Calculations on ordered Hf0.5Ti0.5NBr0.25Cl0.75 in Pm, #6 with PBE+D3(BJ) yield a D_calc of 5.204 g/cm³, an avg. NN distance r_NN of 2.202 Å, a cell length a of 8.042 Å, a lattice parameter b of 3.401 Å, a unit cell dimension c of 9.004 Å and a lattice parameter β (conventional cell) of 115.8 °.
Calculations on a 2D sheet of MoSeS (molybdenum sulfide selenide) in C2/m, #12 (2 layers) with HSE06@PBE yield an electron affinity of 3.7 eV.
Calculations on P substituting for Se in a sheet of MoSe2 (7.14% P) with HSE03 yield a calculated maximum bandgap in the neighbourhood of the Fermi energy of 1.312 eV, a calculated highest occupied to lowest unoccupied eigenvalue gap of 0.426 eV, a net spin magnetic moment per cell of 1 μ_B and a largest atomic spin magnetic moment of 0.220 μ_B.
Calculations on a sheet of 3R-MoTe2 in R3m (1 layer) with r2SCAN+rVV10 yield a calculated E_g^dir of 1.173 eV. In the lab, bulk MoTe2 (P63/mmc) shows a smallest direct gap of 1.03 eV (room-temperature photoluminescence).